r2SCAN gives ZrFe2Cu (I4/mmm) a formation energy of 0.0 eV/atom.

r2SCAN predicts that orthorhombic dicobalt boride (Cmcm) has a bulk modulus of 242 GPa.

HSE06 gives PO2F (P21) a theoretical least direct gap of 7.74 eV.

r2SCAN gives Sc3Si2 (P4/mbm) (remark: the magnetic order is undecided) a largest atomic moment of 0.14 μB, a magnetisation of 0.07 T, a size of the spin polarisation at Fermi level of 9 % and a lead of parallel spins over the best other order of 2.1 meV per magnetic atom.

r2SCAN predicts that cubic Mn₂VGe (Fm3̄m) has a density of 6.98 g/cm³, an energy above competing phases of 19 meV/atom, a cohesive energy of 4.00 eV/atom and a states at Fermi level of 0.25 per eV per atom.

r2SCAN gives the tetragonal Mn₁₈Be₈AlSi₂₇(001) surface (P4mm) (NM calculation) a surface energy of 2.5 J/m2.

r2SCAN gives famatinite Ga₃AlAs₄ a volume of 23 Å³/atom.

derived from r2SCAN and from AFQMC on cohesion (with the RPA's size correction) gives bridgmanite (magnesium metasilicate) (Pnma) a cohesive energy per volume by AFQMC of 0.718 eV/Å³.

r2SCAN+U+rVV10 gives MnFe6Sc4GaO18 (P21/c) a magnetisation with spins free to turn of 0.11 T and a lead of the lowest order, collinear or not, over parallel spins of 204 meV per magnetic atom.

r2SCAN gives orthorhombic Pt₄Au₅P (Cmmm) a density of 18.18 g/cm³ and a states at Fermi level of 0.33 per eV per atom.

r2SCAN+rVV10 predicts that Ca5Bi6NiO12Cl6 (Amm2) (no spin) has a volume of 18 Å³/atom.

r2SCAN gives cubic Ti₈Ta₁₈Mn (Im3̄m) a formation energy of 0.1 eV/atom.

r2SCAN predicts that Zr2Sn4Ta2O13 (P1) has a formation energy of -2.6 eV/atom.

r2SCAN+U+rVV10 predicts that rhombohedral SmCu₃ScTc₃O₁₂ (R3̄) (remark: 4f moments left out) has a largest atomic moment of 1.59 μB, a magnetisation of 0.33 T and a lead of parallel spins over the best other order of -117 meV per magnetic atom.

When CaMnO3 (perovskite, Pnma) is measured, the ordered moment is 2.7 μB (for Mn, 97% of Mn as Mn4+). r2SCAN predicts that orthorhombic calcium manganese oxide (Cmcm) has a largest atomic moment of 2.48 μB, a magnetisation of 0.00 T and a lead of parallel spins over the best other order of -7 meV per magnetic atom.

r2SCAN+rVV10 gives CrZrSe3F (P-3m1) a density of 5.15 g/cm³, an energy above competing phases of 109 meV/atom and a cohesive energy of 4.80 eV/atom.

r2SCAN+U+rVV10 gives monoclinic BiFe₃O₆ (P2₁/c) a volume of 11 Å³/atom.

r2SCAN gives monoclinic Y₄InN₅ (P2/m) a formation energy of -1.5 eV/atom.

r2SCAN predicts that tetragonal HfAlC (P4/nmm) has a density of 8.80 g/cm³, an energy above competing phases of 124 meV/atom, a cohesive energy of 6.48 eV/atom and a states at Fermi level of 0.30 per eV per atom.

r2SCAN predicts that the (101) surface of SbO2 (C2) has a surface energy of 0.6 J/m2.

In the lab, MnRh (P4/mmm) shows an ordered moment of 2.3 μB (tetragonal CuAu (L1_0) type, for Mn, 77 K, neutron diffraction). PBEsol gives L10 MnRh a largest atomic moment of 2.79 μB, a magnetisation of 0.00 T, a size of the spin polarisation at Fermi level of 0.00 % and a lead of parallel spins over the best other order of -299 meV per magnetic atom.

r2SCAN gives rhombohedral ZnGaN₂ (R3̄m) a magnetic moment of 0.0 μB/atom.

Experiment gives SrTe (Fm-3m) a bulk modulus of 40 GPa (powder, high-pressure X-ray diffraction). r2SCAN+rVV10 predicts that B2 strontium monotelluride has a bulk modulus of 40 GPa.

r2SCAN gives trigonal Al₄Nb₃O₁₃F (P3) a magnetic moment of 0.0 μB/atom.